tetragonal Fe$_{3}$Ir (P4/mmm) | HSE (remark: doubtful: it includes the strain energy of another functional's geometry) | heat of formation -0.27 eV per atom
triclinic C$_{6}$H$_{8}$B$_{2}$O$_{4}$ (P$\bar{1}$), biaxially strained by +1.2% in the (010) plane | rVV10 | cell volume per atom 8.9 Å^3/atom; vs measured: unstrained C6H8B2O4 (P-1): volume 9.30 Å³/atom (293 K, diffraction)
Y5NiTe4 (I4/m), on the lattice of Y5NiSe4 | PBEsol+DMFT | max. long-lived d moment (PM state) 0.007 μB | maximum equal-time d-shell moment 1.019 μB | quasi-particle mass in units of the bare band mass 1.014
B2 MgY | BLYP | elastic constant C$_{44}$ 39.31 GPa | Voigt-Reuss-Hill Poisson ratio ν$_{VRH}$ 0.282 | aggregate compressional wave velocity V$_{P}$ 4.600 km s⁻¹ | polycrystalline shear wave velocity 2.534 km s⁻¹ | Debye characteristic temperature from elastic data 276.9 K; vs measured: C44 39 GPa
rhombohedral Ba$_{3}$Sc$_{4}$O$_{9}$ (R$\bar{3}$) | SevenNet-0+D3(BJ) (machine-learned potential) (remark: doubtful) | lowest optical phonon frequency at Γ (imaginary shown as negative) 47.74 cm-1
rhombohedral MgZn$_{4}$Se$_{2}$Te$_{3}$ (R3m) | HSE | length of lattice vector a 4.251 Å | length of lattice vector c 52.49 Å | density ρ 5.011 g/cm³ | mean nearest-neighbor separation 2.569 Å
tetragonal Hf$_{2}$RuPdP$_{2}$ (I$\bar{4}$2d) | HLE16 (remark: doubtful) | electron band mass 0.90 mₑ
monoclinic Mg$_{2}$Cd$_{4}$Se$_{2}$S$_{3}$Te (Cm) | r²SCAN | electron band mass 0.16 mₑ
hexagonal Pd$_{2}$Cu$_{3}$In$_{3}$ (P$\bar{6}$2m) | SCAN | density of electronic states g(E) within roughly 0.2 eV on either side of the Fermi level 0.202 states/eV per atom
FeSi-type ruthenium monosilicide (P2$_{1}$3), +0.8% uniaxial strain parallel to [110] | HSE | cell volume per atom 12.9 Å^3/atom
orthorhombic InGa$_{4}$P$_{3}$Sb$_{2}$ (Imm2) | MACE-MPA-0 (machine-learned potential) | lowest optical phonon frequency at Γ (imaginary shown as negative) 44.87 cm-1
orthorhombic BaPbTi$_{2}$O$_{6}$ (Amm2) | r²SCAN | length of lattice vector a 7.881 Å | unit cell dimension b 5.662 Å | length of lattice vector c 5.725 Å | density ρ 6.972 g/cm³ | mean nearest-neighbor separation 2.034 Å | minimum distance from O to its nearest neighbors 1.858 Å